DFT results

At the PBE level, cesium-I shows a volume of 116.5 Å3/atom. Experiment gives it a volume of 111.66 Å³/atom (78 K, diffraction).
According to PBEsol, Zr2TiVSi4 (space group Pmm2, orthorhombic) has a volume of 15.9 Å3/atom.
According to LDA, SnCuO2 (space group P4mm, tetragonal) has a volume of 14.8 Å3/atom.
At the PBEsol level, HfZrGe2O8 (space group P2, monoclinic) shows a volume of 12.4 Å3/atom.
According to PBEsol, SnSi5Ge6 (space group C2) (-2% biaxial strain in the (010) plane) has a volume of 21.7 Å3/atom.
According to PBEsol+D3(BJ), Na2Ba2H3F3 (space group P-4m2, tetragonal) (at a pressure of 12 GPa) has a volume of 12.1 Å3/atom.
According to PBE, barium tritelluride (BaTe3) (space group P-421m, tetragonal) has a volume of 35.8 Å3/atom.
At the SevenNet-0 (machine-learned potential) level, hafnium germanate (HfGeO4) (space group P4/nbm, tetragonal) shows a volume of 10.4 Å3/atom. As measured, HfGeO4 (I41/a) has a volume of 10.34 Å³/atom (diffraction).
According to r2SCAN, SnGeN2 (space group I-42d, tetragonal) has a volume of 14.5 Å3/atom.
According to PBE, Ta2NbSi6 (space group C222, orthorhombic) (under uniaxial strain of +1.2% in the [010] direction) has a volume of 14.8 Å3/atom.
According to PBE+U, NiAs-type manganese selenide has a volume of 21.1 Å3/atom. When MnSe (P63mc) is measured, the volume is 24.70 Å³/atom (diffraction).
At the PBEsol level, GeSi2C2Sn (space group Imm2, orthorhombic) shows a volume of 14.7 Å3/atom.